NiMo2O7 [R-3] was studied in DFT (r2SCAN), where its calculated min. direct gap equals 2.79 eV. beta2-ThNa2F6 was studied in hybrid DFT (HSE06), where its calculated min. direct gap equals 9.17 eV. ReCoBa2O6 [Fm-3m, no. 225] was studied in r2SCAN+U, where its calculated min. direct gap equals 0.13 eV. HfPS2 [P-3m1, no. 164] was studied in hybrid DFT (HSE06), where its calculated min. direct gap equals 1.53 eV. Within DFT-PBE, NbLi3O4 [Pmn2_1, no. 31] is found to have a calculated min. direct gap of 5.42 eV. PdNa2H4 [I4/mmm, no. 139] was studied in hybrid DFT (HSE06), where its calculated min. direct gap equals 3.48 eV, its mass density equals 2.81 g/cm^3 and its energy relative to the most stable decomposition products equals -46 meV atom⁻¹. Within hybrid DFT (HSE06), SrBeGeO4 [Cc] is found to have a calculated min. direct gap of 5.92 eV, a mass density of 4.36 g/cm^3 and an energy relative to the most stable decomposition products of 13 meV atom⁻¹. HfMgF6 [Fm-3m, no. 225] was studied in PBE0, where its calculated min. direct gap equals 10.48 eV and its mass density equals 4.14 g/cm^3. Within hybrid DFT (HSE06), TlRb2AsI6 [Fm-3m, no. 225] is found to have a calculated min. direct gap of 1.14 eV. Within hybrid DFT (HSE06), Pa2RbCsSe6 [Fm-3m, no. 225] is found to have a calculated min. direct gap of 1.56 eV. Ba7O12 [I4/mmm, no. 139] was studied in hybrid DFT (HSE06), where its calculated min. direct gap equals 3.16 eV. Al2Cs2Sb2O7 [P-3m1, no. 164] was studied in hybrid DFT (HSE06), where its calculated min. direct gap equals 4.82 eV. ZrHo2CaN4 [Fmm2, no. 42] was studied in hybrid DFT (HSE06) (remark: 4f levels left out), where its calculated min. direct gap equals 1.80 eV. Within hybrid DFT (HSE06), Hf2HgSrO6 [R32, no. 155] is found to have a calculated min. direct gap of 3.20 eV. Within r2SCANh, NaBa3NbO6 [R-3c] is found to have a calculated min. direct gap of 4.45 eV, a mass density of 5.71 g/cm^3 and an energy relative to the most stable decomposition products of -52 meV atom⁻¹. K2BaI4 [I-42d] was studied in DFT (r2SCAN), where its calculated min. direct gap equals 4.55 eV. Within hybrid DFT (HSE06), PbBaF4 [P4/nmm, no. 129] is found to have a calculated min. direct gap of 5.27 eV. Within hybrid DFT (HSE06), CsGeBi [P6_3mc, no. 186] is found to have a calculated min. direct gap of 0.31 eV. Within hybrid DFT (HSE06), SnCsI2Br [Pnma, no. 62] is found to have a calculated min. direct gap of 1.06 eV. When SnCsI2Br (alloy, Pm-3m) is measured, the band gap is 1.37 eV (film, optical absorption onset). Au2SrS2 [I4_1/amd, no. 141] was studied in hybrid DFT (HSE06), where its calculated min. direct gap equals 2.42 eV. Within hybrid DFT (HSE06), Li2AgCuF6 [R-3] is found to have a calculated min. direct gap of 2.26 eV and a mass density of 3.94 g/cm^3. Within r2SCAN+U, NiAuF6 [P-1] is found to have a calculated min. direct gap of 1.29 eV. Os2Sr2Ba2O9 [P321, no. 150] was studied in DFT (r2SCAN), where its calculated min. direct gap equals 1.26 eV. Ba4TiGe3O12 [P1] was studied in hybrid DFT (HSE06), where its calculated min. direct gap equals 5.71 eV, its mass density equals 4.83 g/cm^3 and its energy relative to the most stable decomposition products equals 36 meV atom⁻¹.